{"formula": "MoSTe", "case": "sheet, two layers, turned 180°, S over a hollow", "xc": "PBE+D3(BJ)", "remark": "doubtful", "electron affinity [eV]": 3.3}
{"formula": "ordered AlSe₀.₅S₀.₅", "case": "isolated sheet, two layers, parallel, Se over a hollow", "xc": "BLYP+D3", "remark": "doubtful", "electron affinity [eV]": 3.5}
{"formula": "fcc Tc", "measured": "Tc (P63/mmc): volume 14.30 Å³/atom (diffraction)", "xc": "DFT (r2SCAN)", "atomic volume [A^3/atom]": 14}
{"formula": "tetragonal ordered CaTe₀.₅Se₀.₅", "sg": "P4/mmm, #123", "case": "3 + 3 superlattice", "xc": "DFT-PBEsol", "mh* (harmonic average over directions) [m0]": 0.352}
{"formula": "tetragonal MgZnCd₂O₄", "sg": "P4̄m2, #115", "case": "1 + 1 superlattice", "xc": "DFT-PBEsol", "formation energy per atom [eV/atom]": -1.5}
{"formula": "SbGaSe2Te", "case": "sheet, two layers, parallel, Se over Te", "xc": "PBE+D3(BJ)", "interlayer binding energy of the bilayer [J/m²]": 0.303}
{"formula": "Hf2ZrTiO8", "sg": "P-4m2", "case": "2 + 2 superlattice", "xc": "DFT-PBEsol", "atomic volume [A^3/atom]": 11}
{"formula": "Ga2Al2As3Sb", "sg": "C2", "xc": "DFT-PBEsol", "electron band mass [m0]": 0.07}
{"formula": "Ga2SeS", "case": "sheet, two layers, turned 180°, S over a hollow", "xc": "DFT (LDA)", "remark": "doubtful", "electron affinity [eV]": 3.9}
{"formula": "hexagonal ordered Hf₀.₅Zr₀.₅N", "sg": "P6̄m2, #187", "xc": "DFT (r2SCAN)", "DOS within ~0.4 eV of EF [states/eV per atom]": 0.242}
{"formula": "Sn2Ge2S3Se4Te", "sg": "P3m1", "case": "2 + 2 superlattice", "xc": "r2SCAN+D3(BJ)", "atomic volume [A^3/atom]": 24}
{"formula": "orthorhombic Li₂VS₂", "sg": "Fmm2, #42", "xc": "DFT-PBEsol", "crystal density [g/cm³]": 2.592, "nearest-neighbor distance averaged over all atoms [angstrom]": 2.341, "length of lattice vector a [angstrom]": 7.543, "b-axis lattice constant [angstrom]": 8.113, "c lattice constant [angstrom]": 10.80, "average distance from S to its 6 nearest neighbors [angstrom]": 2.379}
{"formula": "SbNbC₂", "case": "isolated sheet, two layers, turned 180°, Sb over Sb", "xc": "HSE03", "remark": "doubtful", "ionization potential (IP) [eV]": 6.0}
{"formula": "ordered In₀.₅Ga₀.₅Te", "case": "isolated sheet, two layers, parallel, Te over a hollow", "xc": "vdW-DF-cx", "remark": "doubtful", "electron affinity [eV]": 3.9}
{"formula": "InGaSeTe", "case": "sheet, two layers, parallel, Se over a hollow", "xc": "DFT (LDA)", "remark": "doubtful", "electron affinity [eV]": 4.9}
{"formula": "hexagonal VMoN₂", "sg": "P6̄m2, #187", "xc": "DFT-PBEsol", "atomic volume [A^3/atom]": 9}
{"formula": "rhombohedral PbSnSTe", "sg": "R3m, #160", "xc": "HSE03", "computed band-gap energy [eV]": 0.2}
{"formula": "CoO2", "case": "sheet, two layers, parallel, O over Co", "xc": "r2SCAN+D3(BJ)", "DOS within ~0.2 eV of EF [states/eV per atom]": 0.657, "spin polarisation of the electronic states near the Fermi level [%]": -99.44, "largest atomic spin magnetic moment [Bohr magnetons]": 0.725, "interlayer binding energy of the bilayer [J/m²]": 0.313}
{"formula": "triclinic Ba₂AsPBr₂", "sg": "P1, #1", "case": "3 + 3 superlattice", "xc": "DFT-PBEsol", "crystal density [g/cm³]": 4.638, "nearest-neighbor distance averaged over all atoms [angstrom]": 2.799, "length of lattice vector a [angstrom]": 8.727, "b-axis lattice constant [angstrom]": 8.749, "c lattice constant [angstrom]": 9.432, "average distance from As to its 2 nearest neighbors [angstrom]": 2.727}
{"formula": "cubic ScAg₂Mg", "sg": "Fm3̄m, #225", "xc": "LDA (VWN)", "DOS within ~0.4 eV of EF [states/eV per atom]": 0.652}
{"formula": "tetragonal Fe₂Co₃Pt₃", "sg": "P4̄m2, #115", "xc": "DFT (r2SCAN)", "DOS within ~0.4 eV of EF [states/eV per atom]": 0.643, "spin polarisation of the electronic states near the Fermi level [%]": -54.25, "largest atomic spin magnetic moment [Bohr magnetons]": 3.287}
{"formula": "TiSe2", "case": "sheet, two layers, turned 180°, Se over a deeper Se", "xc": "DFT (LDA)", "DOS within ~0.2 eV of EF [states/eV per atom]": 0.314, "interlayer binding energy of the bilayer [J/m²]": 0.235}
{"formula": "Mn2FeCoPt2Ni2", "sg": "P4mm", "case": "2 + 2 superlattice", "xc": "DFT-PBE", "DOS within ~0.4 eV of EF [states/eV per atom]": 1.024, "spin polarisation of the electronic states near the Fermi level [%]": -34.13, "largest atomic spin magnetic moment [Bohr magnetons]": 3.429}
{"formula": "tetragonal CoNiCu₂Al₄", "sg": "P4/mmm, #123", "case": "2 + 2 superlattice", "xc": "DFT-PBE", "crystal density [g/cm³]": 5.815, "nearest-neighbor distance averaged over all atoms [angstrom]": 2.513, "length of lattice vector a [angstrom]": 2.902, "c lattice constant [angstrom]": 23.92, "average distance from Co to its 8 nearest neighbors [angstrom]": 2.477, "average distance from Ni to its 8 nearest neighbors [angstrom]": 2.502}
{"formula": "FeB", "sg": "Pnma", "measured": "ordered moment 1.1 μB (for Fe, 4 K, magnetisation)", "xc": "DFT-PBE", "DOS within ~0.4 eV of EF [states/eV per atom]": 0.777, "spin polarisation of the electronic states near the Fermi level [%]": -65.53, "largest atomic spin magnetic moment [Bohr magnetons]": 1.184}
{"formula": "Fe2CoNi2", "sg": "Cm", "xc": "DFT-PBE", "atomic volume [A^3/atom]": 11}
{"formula": "vacancy-ordered double perovskite Rb₂SnCl₆", "sg": "Fm3̄m, #225", "measured": "formation enthalpy -1529 kJ/mol (powder, 298 K, solution calorimetry)", "xc": "DFT (LDA)", "remark": "doubtful: it includes the strain energy of another functional's geometry", "formation energy per atom [eV/atom]": -1.7}
{"formula": "ordered In₀.₅Ga₀.₅O", "case": "isolated sheet", "xc": "HSE03", "remark": "doubtful", "ionization potential (IP) [eV]": 7.9}
{"formula": "hexagonal Sb", "sg": "P6/mmm, #191", "xc": "TPSS", "DOS within ~0.4 eV of EF [states/eV per atom]": 0.562}
{"formula": "InSe", "case": "isolated sheet, two layers, turned 180°, Se over a hollow", "xc": "PET-MAD-S 1.6+D3(BJ) (machine-learned potential)", "interlayer binding energy of the bilayer [J/m²]": 0.287}
{"formula": "cubic GaP", "measured": "volume 20.24 Å³/atom (diffraction)", "xc": "WC", "atomic volume [A^3/atom]": 21}
{"formula": "Sr2HfTaO6", "sg": "P4/mmm", "case": "1 + 1 superlattice", "xc": "RPBE", "DOS within ~0.4 eV of EF [states/eV per atom]": 0.181}